formula, space group, system, theory, remark, result, measured
beta-silicon carbide, -, at 5 gigapascals, AM05, -, mean atomic volume 10.1 Å3/atom, SiC (F-43m) at ambient pressure: volume 10.35 Å³/atom (diffraction)
LaB6, Pm-3m, at 10 GPa, DFT-r2SCAN, -, density of states within about 0.2 eV of the Fermi energy 0.116 states/eV per atom, -
tetragonal GaAl3N4, "P-4m2, no. 115", +2% axial strain in the [001] direction, HSE06@PBE, -, theoretical minimum direct band gap 4.653 eV, "Al0.75Ga0.25N (alloy, wurtzite, P63mc): band gap 5.25 eV (film, 300 K, deep-UV photoluminescence)"
fcc strontium, -, -, WC, -, mean atomic volume 47.4 Å3/atom, volume 56.32 Å³/atom (diffraction)
tetragonal AgMo, "P4/nmm, no. 129", -, DFT-PBE, -, density of states within about 0.2 eV of the Fermi energy 0.844 states/eV per atom; average vF 3.749 10⁵ m/s, -
rock-salt strontium telluride, "Fm-3m, no. 225", +1.6% (001) biaxial strain, GW (G₀W₀@PBE), -, theoretical minimum direct band gap 3.640 eV, unstrained SrTe (Fm-3m): smallest direct gap 3.6 eV (optical spectroscopy)
tetragonal CaPb, "P4/mmm, no. 123", -, PET-OMAD-S (machine-learned potential), doubtful: the cell and its end members may not have kept one structure, mixing energy relative to Ca and Pb in the Fm-3m structure -572.4 meV atom⁻¹, -
HfTaN2, P-6m2, -, DFT-r2SCAN, -, lowest Γ-point phonon frequency excluding acoustic modes (imaginary reported as negative) 112.0 cm^-1; phonon-limited in-plane resistivity ρab at 300 K 41.45 μΩ·cm; c-axis resistivity due to electron-phonon scattering at 300 K 18.04 μΩ·cm; dimensionless electron–phonon coupling λel-ph 0.546; conduction-electron mean free path at 300 K 5.276 nm, -